Computed values

Al$_6$Co$_2$Rh$_3$Ru (Pmm2) / MACE-MPA-0 (machine-learned potential) / cell volume per atom: 12.9 Å3/atom
barium indate (Ba$_2$In$_2$O$_5$) (C2/m) / SevenNet-l3i5+D3(BJ) (machine-learned potential) / cell volume per atom: 17.5 Å3/atom; vs measured: Ba2In2O5 (Ima2): volume = 16.97 Å³/atom (diffraction)
MnPbSc (P4/nmm) / HISS / cell volume per atom: 22.5 Å3/atom
Ag2ZnIn (I4/mmm) / PET-OMat-S (machine-learned potential) / cell volume per atom: 18.6 Å3/atom